Computed values

compound, symmetry, case, lab value, functional, remark, result
grossite (CaAl₄O₇), -, -, volume 12.43 Å³/atom (diffraction), rev-vdW-DF2, -, volume 13 Å³/atom
SrFe₂As₂, "I4/mmm, tetragonal", -, "highest zone-centre phonon 264 cm⁻¹ (tetragonal ThCr2Si2 type, 300 K, polarized Raman scattering)", optB88-vdW, without LO-TO splitting, highest zone-center phonon frequency 282 cm-1
orthorhombic perovskite AgNbO₃, "Pbcm, orthorhombic", -, "band gap 2.8 eV (polycrystal, UV-vis absorption)", DFT-r2SCAN, -, calculated least direct gap 2.13 eV
benitoite (BaTiSi₃O₉), -, -, -, DFT-PBE, -, elastic constant C33 204 GPa; elastic constant C44 54.2 GPa; elastic constant C66 57.4 GPa
chalcopyrite CuGaS₂, -, -, static permittivity 7.6, revPBE+D3, -, static dielectric constant 10
δ-WC, -, -, volume 10.38 Å³/atom (diffraction), AM05, -, volume 10 Å³/atom
CaAlSiN₃, "Cc, monoclinic", single point on the r2SCAN geometry, "CaAlSiN3 (orthorhombic, Cmc21): band gap 4.91 eV", DD-r²SCANH, -, calculated band gap 5.6 eV
thenardite-type Cd₂SiO₄, -, -, -, DFT (LDA), -, volume 12 Å³/atom
perovskite RbMnF₃, "Pm-3m, cubic", -, "static permittivity 8 (298 K, approximate, 100 Hz to 10 MHz, bridge method)", "r²SCAN+rVV10, with HSE06's ε∞", -, static dielectric constant 8
Mg₄Nb₂O₉, "P-3c1, trigonal", -, -, revPBE+D3, "of the electrons alone, at long wavelengths", refractive index 2.01; birefringence 0.0211
beta-K₂SO₄, -, -, "highest zone-centre phonon 1146 cm⁻¹ (powder, Raman)", HSEsol, without LO-TO splitting, highest zone-center phonon frequency 1209 cm-1
Tb₄GaSbS₉, "Aea2, orthorhombic", -, band gap 2.44 eV (orthorhombic), DFT-r2SCAN, 4f levels left out, calculated band gap 2.6 eV
cubic CaZrO₃, -, -, CaZrO3 (Pnma): formation enthalpy -1765.2 kJ/mol (298 K), r²SCAN0, -, formation energy -3.5 eV/atom
green phase BaTm₂CuO₅, -, -, -, BLYP, "of the electrons alone, at long wavelengths", refractive index 2.49; birefringence 0.558
demicheleite-(Br) (BiSBr), -, -, "BiSBr (Pnma): smallest direct gap 2.03 eV (film, photothermal deflection spectroscopy)", HSE06+D3, -, calculated least direct gap 2.83 eV
CoP3, Im-3, -, optical gap 0.45 eV (at an unstated temperature), HSEsol, -, calculated band gap 0.0 eV
layered perovskite La₂Ti₂O₇, "P2₁, monoclinic", -, optical gap 4.0 eV, HSEsol, -, calculated least direct gap 4.51 eV
Sr, Fm-3m, -, bulk modulus 12 GPa (fcc), DFT-r2SCAN, -, bulk modulus 12 GPa
huebnerite MnWO₄, -, r2SCAN+U relaxed structure, -, r²SCAN with its own U and V, -, calculated band gap 3.8 eV
Ba3P3O10Cl, Pca21, -, "volume 16.64 Å³/atom (293 K, diffraction)", r²SCAN+D3, -, volume 16 Å³/atom
Mn2Al3Si3O11(OH)3, P21/m, -, -, DFT-PBE, -, calculated least direct gap 2.63 eV
ZnCr₂O₄, "Fd-3m, cubic", r2SCAN+U relaxed structure, -, LAK, -, calculated band gap 3.0 eV
fluorite-type CoSi₂, "Fm-3m, cubic", -, volume 12.87 Å³/atom (diffraction), DFT-r2SCAN, -, volume 13 Å³/atom
9R-BaRuO₃, -, -, "BaRuO3 (3C cubic perovskite, Pm-3m): saturation moment per atom 0.16 μB", r²SCAN0, -, net magnetic moment 0.1 μB/atom
wurtzite CuH, -, -, formation enthalpy 5.1 kcal/mol (298 K), LAK, -, formation energy 0.1 eV/atom
cubic NiSe₂, -, -, volume 17.65 Å³/atom (diffraction), r²SCANh, -, volume 19 Å³/atom
rock-salt HfC, -, -, -, PBE+D3, -, volume 12 Å³/atom
CoP₂, "P2₁/c, monoclinic", -, "a = 5.55, b = 5.54, c = 5.61 Å (powder, on the paper's own axes)", r²SCAN+D4, -, lattice constant a 5.501 Å; lattice constant b 5.506 Å; lattice constant c 5.569 Å; cell angle β 114.42 degrees
wolframite-type MgWO4, P2/c, -, -, r²SCAN+rVV10, the highest polar mode's, TO phonon at Γ 879 cm⁻¹
InVO4, Cmcm, on the r2SCAN structure, -, DD-RSH-CAM with spin-orbit coupling, -, calculated band gap 6.4 eV
cubic InAs, "F-43m, cubic", -, formation enthalpy -58.6 kJ/mol (298 K), "PET-MAD (a learned potential that was trained on r²SCAN), at its own relaxed structure and not DFT's", -, formation energy -0.4 eV/atom
Cr5Ge3, I4/mcm, -, -, PBE0, -, volume 16 Å³/atom